| Formula | Symmetry | System | measured | Theory | Remark | Result |
|---|---|---|---|---|---|---|
| Y2CuGe3 | Fmmm | dilute As solute | - | DFT-r2SCAN | - | ΔH_sol(As) 0.03 eV; ΔH_sol(As) at saturation 1.62 eV; volume change per As solute atom 0.9 Å^3; change in heat of solution ΔH_sol on going from the elemental reference to saturation 1.59 eV |
| VPbKO4 | Pnma, no. 62 | - | - | DFT-PBEsol | - | D_calc 5.42 g/cm3; energy relative to competing phases -14 meV/atom |
| ordered W0.25Mo0.75Se2 | P-6m2, no. 187 | - | - | G0W0 with the Wannier-Mott model (from r²SCAN) | with the binding by the Wannier-Mott model | lowest direct exciton energy (G0W0+BSE) 1.68 eV |
| rock-salt germanium selenide | Fm-3m, no. 225 | - | GeSe (Pnma): band gap = 1.0 eV (single crystal, optical absorption) | r²SCANh | - | calculated bandgap 0.17 eV |
| InAl3As4 | P-43m | - | - | DFT-HSE06 | - | calculated bandgap 2.18 eV |
| Fe5SiB2 | I4/mcm, no. 140 | (001)-oriented surface | - | DFT-r2SCAN | - | Ead of O using r²SCAN -0.568 eV |
| Cu16Gd15SbO48 | Cm, no. 8 | - | - | DFT-HSE06 | - | E_form -1.91 eV per atom |
| Co6Mn5Si | Immm, no. 71 | (123)-oriented surface | - | DFT-r2SCAN | - | WF 4.47 eV |
| BeZnS2 | I-42d, no. 122 | - | - | DFT-r2SCAN | - | compression modulus 88 GPa |
| SnSc2O5 | C2/c, no. 15 | - | - | DFT-HSE06 | - | clamped-ion dielectric permittivity ε(∞) 3.57; frequency of the lowest-lying optic mode at the zone centre 115 cm⁻¹; ω_max(Γ) with LO–TO splitting 824 cm⁻¹ |
| GaZnAgTe3 | I-42d, no. 122 | - | - | r²SCAN+rVV10 | - | D_calc 5.87 g/cm3; energy relative to competing phases 9 meV/atom; atomization energy per atom 2.92 eV per atom |
| Co4Fe3Ge | P4/mmm, no. 123 | - | - | DFT-r2SCAN | - | E_form -0.21 eV per atom |